BaAl4 [No. 139], -1.5% (001) biaxial strain by SCAN -> cell volume per atom 22.9 Å^3/atom
CdTa2O6 [No. 12] by DFT-HSE06 -> cell volume per atom 13.5 Å^3/atom
C7H7ClN2O [No. 2] by vdW-DF3-opt2 -> cell volume per atom 9.7 Å^3/atom
A-type Y2O3 by DFT-r2SCAN -> cell volume per atom 13.5 Å^3/atom; vs measured: Y2O3 (Ia-3): volume = 15.07 Å³/atom (298 K, diffraction)